Sr-Mg-In-Al compound SrMgInAl<sub>2</sub> in Imm2 | SevenNet-l3i5 (machine-learned potential) | cell volume per atom 25.1 Å³/atom
Ta4W in R-3m | r2SCAN+rVV10 | cell volume per atom 17.4 Å³/atom
Pd-Cu-Zn compound PdCuZn in I4mm | DFT-PBEsol | cell volume per atom 13.0 Å³/atom
Tl<sub>2</sub>AsBi in I-42d | DFT-r2SCAN | cell volume per atom 35.6 Å³/atom
TaNb3Co4Si4 in P-43m | M06-SX | cell volume per atom 14.4 Å³/atom
Hf2N2Se in P-3m1 | PET-OMat-S (machine-learned potential) | cell volume per atom 15.1 Å³/atom
hafnium tantalum silicide HfTa<sub>3</sub>Si<sub>2</sub> in Fmm2 | DFT (LDA) | cell volume per atom 16.0 Å³/atom
aluminum rhodium hydride AlRhH<sub>6</sub> in R-3m | revTPSS | cell volume per atom 6.7 Å³/atom
Zr-Rh-Pt-Au compound ZrRhPtAu in Pmmm | DFT-HSE06 | cell volume per atom 16.2 Å³/atom
ZnHOF in Cm | SevenNet-0+D3(BJ) (machine-learned potential) | cell volume per atom 10.3 Å³/atom; vs lab value: ZnHOF (Pnma): volume 9.38 Å³/atom (diffraction)
Au-Sn-Bi compound Au<sub>2</sub>SnBi<sub>2</sub> in P2<sub>1</sub>/m | DFT-HSE06 | cell volume per atom 26.8 Å³/atom
ZrTiGe in P4/nmm | DFT-r2SCAN | cell volume per atom 18.1 Å³/atom
beryllium zinc selenide BeZnSe<sub>2</sub> in P-4m2, +1% [001] uniaxial strain | CHGNet 0.3.0 (machine-learned potential) | cell volume per atom 20.1 Å³/atom
spinel magnesium orthogermanate, under 3 GPa pressure | WC | cell volume per atom 10.0 Å³/atom; vs lab value: Mg2GeO4 (Fd-3m) at ambient pressure: volume 10.01 Å³/atom (diffraction)
calcium strontium zinc nitride CaSrZnN<sub>2</sub> in I4mm | MS0 | cell volume per atom 17.7 Å³/atom
B2 CoGa in Pm-3m, -1% uniaxial strain along [001] | PET-OMAD-S (machine-learned potential) | cell volume per atom 11.4 Å³/atom; vs lab value: unstrained CoGa (Pm-3m): volume 11.92 Å³/atom (diffraction)